DFT results

[HSE06@PBE] RbKGeF6 in P3m1: theoretical lowest direct band-gap energy E_dir = 8.118 eV
[DFT (LDA)] SnZnTe2 in R3m, 2D slab, 1-layer: theoretical lowest direct band-gap energy E_dir = 1.210 eV
[HSE06@PBE] SrSO3 (010) in P2_1/m, thickness t = 10.5 Å: theoretical lowest direct band-gap energy E_dir = 5.452 eV
[DFT-r2SCAN] MgO (110) in F-43m, thickness t = 6.5 Å: theoretical lowest direct band-gap energy E_dir = 3.732 eV; vs measured: bulk MgO (Fm-3m): band gap 8.0 eV (probably optical gap)
[PBEsol+D3(BJ)] In2SeS in P-3m1, 2D slab, 2L: theoretical lowest direct band-gap energy E_dir = 1.217 eV
[r²SCAN+rVV10] ZnCd2Hg3S3Te3 (010) in Cm, thickness t = 13.0 Å: theoretical lowest direct band-gap energy E_dir = 0.823 eV
[DFT-HSE06] BiSbS2I2 in Pmc2_1, 2D slab, 1-layer: theoretical lowest direct band-gap energy E_dir = 2.538 eV
[DFT-PBEsol] antifluorite Mg2Sn (111) in Fm-3m, thickness t = 7.8 Å: theoretical lowest direct band-gap energy E_dir = 1.148 eV; vs measured: bulk Mg2Sn (Fm-3m): smallest direct gap 1.2 eV
[HSE06@PBE] AlBN2 (11-20) in P3m1, thickness t = 7.2 Å: theoretical lowest direct band-gap energy E_dir = 3.659 eV
[DFT-HSE06] 3R-CuInO2 (11-20), thickness t = 5.0 Å: theoretical lowest direct band-gap energy E_dir = 1.360 eV
[PBE0@PBE] LaNbO4 in I41/a, (001) surface, 8.6 Å film: theoretical lowest direct band-gap energy E_dir = 6.716 eV; vs measured: bulk LaNbO4 (monoclinic fergusonite, C2/c): band gap 4.35 eV (powder, UV-vis diffuse reflectance)
[HSE06@PBE] KSb2 (010) in C2/m, thickness t = 6.3 Å: theoretical lowest direct band-gap energy E_dir = 0.231 eV
[HSE06@PBE] Ga2PAs (110) in Pmc2_1, thickness t = 6.9 Å: theoretical lowest direct band-gap energy E_dir = 2.066 eV; vs measured: GaP0.5As0.5 (alloy, F-43m): smallest direct gap 2.04 eV (polycrystal, 1e+17 carriers per cm³, 300 K, electroreflectance)
[DFT-HSE06] InOCl in Pmmn, 2D slab, 2L: theoretical lowest direct band-gap energy E_dir = 4.248 eV
[PBEsol+SOC] rhombohedral Sb (0001) in R-3m, thickness t = 3.7 Å: theoretical lowest direct band-gap energy E_dir = 0.799 eV
[DFT-r2SCAN] K2BrI in P4/mmm: theoretical lowest direct band-gap energy E_dir = 4.049 eV